zinc-blende InP in #216, structure from r2SCAN with the rVV10 vdW correction; hybrid DFT (HSE06) (remark: on the structure from r²SCAN+rVV10, of the electrons alone, at long wavelengths); index of refraction (n) 3.01; optical anisotropy Δn 0.000; vs lab value: refractive index = 3.41 (at the band gap energy)
MnPS3 in C2/m; r2SCANh; local spin moment on Mn 4.44 μ_B; vs lab value: ordered moment = 4.43 μB (for Mn, by neutron diffraction)
Ni2HfGa in Fm-3m; optB88-vdW; average volume per atom 14.0 Å³/atom; vs lab value: volume = 13.81 Å³/atom (diffraction)
tetragonal ZrO2; r2SCAN+rVV10; average volume per atom 11.2 Å³/atom; vs lab value: volume = 11.13 Å³/atom (diffraction)
Ruddlesden-Popper TiSr2O4 in #139; r2SCAN+D3; low-frequency dielectric constant 51.0; vs lab value: static permittivity = 37.4 (Ruddlesden-Popper n=1, ceramic, 300 K, dielectric measurement)
CaC2 in #139; r2SCAN+D4; formation energy -0.12 eV per atom; vs lab value: formation enthalpy = -62.7 kJ/mol (298 K)
monoclinic ZrLi2O3; B3LYP; formation energy -3.02 eV per atom; vs lab value: formation enthalpy = -1760.2 kJ/mol (298.15 K)
monoclinic GeP in #12; HSE06+D3; cell parameter a 14.381 Å; b-axis length 3.634 Å; unit-cell parameter c 8.914 Å; unit-cell angle β 97.73 °; vs lab value: a = 15.195, b = 3.634, c = 9.194 Å (single crystal, single-crystal X-ray diffraction, on the paper's own axes)
chalcopyrite CdGeAs2 in I-42d; vdW-DF-cx; average volume per atom 25.1 Å³/atom
Zn3P2S8 in P-4n2; r2SCAN+D4; calculated minimum direct band gap 2.68 eV; vs lab value: band gap = 3.12 eV (optical)
γ-AlTi; vdW-DF2; average volume per atom 16.7 Å³/atom
monoclinic Cu2GeS3; r2SCAN+D3; bulk elastic modulus 86 GPa
cubic Laves phase Co2Ta; HSE06, corrected for spin-orbit coupling; formation energy -0.02 eV per atom
AlTa4C3 MAX phase; r2SCAN+rVV10; elastic tensor component C33 399 GPa; elastic tensor component C44 187 GPa; elastic tensor component C66 153 GPa
chalcopyrite CuGaSe2 in I-42d; HSE06+D3; TD 284 K; vs lab value: Debye temperature = 275 K (chalcopyrite)
CuAl2-type Mn2B; MS2; cell parameter a 5.087 Å; unit-cell parameter c 4.243 Å; vs lab value: a = 5.148, c = 4.208 Å (CuAl2 type, X-ray diffraction)